Computed values

Compound	Symmetry	System	measured	Method	Remark	Result
SbAl	I41/amd	-	SbAl (F-43m): volume 28.86 Å³/atom (diffraction)	SevenNet-l3i5 (machine-learned potential)	doubtful: it relaxed to a cell whose proportions differ from the given one's by over 8%	average volume per atom 22.6 A^3/atom
hexagonal MnMoN2	P-6m2	-	-	MS2	not the ground state	net magnetization 0.76 μ_B/atom
NiWO4	P2/c	+1.5% biaxial strain in the (001) plane	-	DFT (PBE)	-	net magnetization 0.33 μ_B/atom
hexagonal CaInNH2	P-6m2	at 1 GPa	-	DFT (LDA)	-	calculated energy band gap 0.46 eV
rhombohedral GeBiSbSe4	R3m	-	-	hybrid DFT (HSE06)	doubtful: the step to a band edge, which was taken from another method's bands, may not hold here	calculated smallest direct gap 0.498 eV
monoclinic ZrGeSi4N8	Pm	-2.4% biaxial strain in the (001) plane	-	DFT (PBE)	doubtful	directional harmonic mean hole mass ⟨1/m_h*⟩⁻¹ 1.403 m_e
MgCd3SSe3	R3m	+1.8% shear strain between [1-100] and [11-20]	-	optB88-vdW	-	calculated energy band gap 0.83 eV
MnRu6Al	P4/mmm	-	-	DFT (PBE)	-	average volume per atom 13.7 A^3/atom